CuGaSiSe4 [I-4] by HSE06 hybrid DFT => calculated least direct gap 2.66 eV, calculated band gap with spin-orbit coupling 2.57 eV, density 4.80 g/cm³, energy above competing phases 18 meV/atom; vs observed: CuGaSiSe4 (tetragonal): density = 4.74 g/cm³
NaSbTe2 [R-3m] by HSE06 hybrid DFT => calculated least direct gap 1.45 eV, calculated band gap with spin-orbit coupling 0.97 eV; vs observed: NaSbTe2 (alloy, Fm-3m): band gap = 0.47 eV
CaZrGeO5 [P-1] by HSE06 hybrid DFT => calculated least direct gap 5.68 eV
wolframite InTaO4 [P2/c] by HSE06 hybrid DFT => calculated least direct gap 5.50 eV, calculated band gap with spin-orbit coupling 5.32 eV
indium digermanate [Fd-3m] by HSE06 hybrid DFT => calculated least direct gap 3.12 eV; vs observed: In2Ge2O7 (C2/m): band gap = 4.43 eV
LuBi2O4Br [P4/mmm] by HSE06 hybrid DFT => calculated least direct gap 2.78 eV
chalcopyrite NaPN2 by HSE06 hybrid DFT => calculated least direct gap 6.31 eV, density 3.17 g/cm³, energy above competing phases -178 meV/atom
Pb2O3 [P21/c] by HSE06 hybrid DFT => calculated least direct gap 2.27 eV, density 9.84 g/cm³, energy above competing phases 28 meV/atom; vs observed: density = 10.05 g/cm³ (monoclinic)
barium calcium titanium oxide BaCaTi2O6 [Amm2] by HSE06 hybrid DFT => calculated least direct gap 4.15 eV, calculated band gap with spin-orbit coupling 3.78 eV, density 5.03 g/cm³, energy above competing phases 29 meV/atom
ZnSiAsP [I212121] by r2SCAN+rVV10 => calculated least direct gap 1.42 eV
silver oxide Ag4O3 [I41/amd] by HSE06 hybrid DFT => calculated least direct gap 1.40 eV
BaTiO3 [Amm2] by HSE06 hybrid DFT => calculated least direct gap 4.19 eV; vs observed: BaTiO3 (P4mm): smallest direct gap = 3.05 eV (298 K, optical absorption)